First-principles data

At the DFT (PBEsol) level, rhombohedral NbLiO3 (R3c, rhombohedral) (remark: without LO-TO splitting) shows a highest zone-center phonon frequency of 877 cm⁻¹. In experiments on NbLiO3 (R-3), the highest zone-centre phonon is 738 cm⁻¹ (powder, Raman scattering).
According to DFT (PBEsol), Ta2Si (I4/mcm) (-1.2% biaxial strain in the (110) plane) (remark: without LO-TO splitting) has a highest zone-center phonon frequency of 459 cm⁻¹.
At the MACE-MPA-0 (machine-learned potential) level, Mg2Pd4YCa (P-6m2, hexagonal) (remark: without LO-TO splitting) shows a highest zone-center phonon frequency of 245 cm⁻¹.
According to DFT (r2SCAN), WMo3O12 (Cm, monoclinic) (remark: without LO-TO splitting) has a highest zone-center phonon frequency of 1027 cm⁻¹.
At the DFT (r2SCAN) level, PNO (P3_2, trigonal) (remark: without LO-TO splitting) shows a highest zone-center phonon frequency of 1347 cm⁻¹.
According to DFT-LDA, zincblende InP (F-43m, cubic) (+2% equibiaxial strain in (110)) (remark: without LO-TO splitting) has a highest zone-center phonon frequency of 299 cm⁻¹. When unstrained InP (zinc blende, F-43m) is measured, the highest zone-centre phonon is 305 cm⁻¹ (single crystal, 300 K, Raman scattering).
At the DFT (r2SCAN) level, VPt (P4/mmm) (+2% biaxial strain in the (001) plane, other dimensions held) (remark: without LO-TO splitting) shows a highest zone-center phonon frequency of 210 cm⁻¹.
At the DFT (PBEsol) level, AuAg3Ca4As4 (Imm2, orthorhombic) (remark: without LO-TO splitting) shows a highest zone-center phonon frequency of 230 cm⁻¹.
According to DFT (PBEsol), NbAu3Te4 (P-43m, cubic) (-1% equibiaxial strain in (110)) (remark: without LO-TO splitting) has a highest zone-center phonon frequency of 226 cm⁻¹.
At the DFT (PBEsol) level, BiCs4AsSb4 (Fmm2, orthorhombic) (remark: without LO-TO splitting) shows a highest zone-center phonon frequency of 230 cm⁻¹.
According to DFT (PBEsol), BeMgZn2S4 (P-42m) (-0.5% biaxial strain in the (100) plane) (remark: without LO-TO splitting) has a highest zone-center phonon frequency of 503 cm⁻¹.
At the PET-OMAD-S (machine-learned potential) level, Sn2AgIrMg4 (P-6m2, hexagonal) (remark: without LO-TO splitting) shows a highest zone-center phonon frequency of 297 cm⁻¹.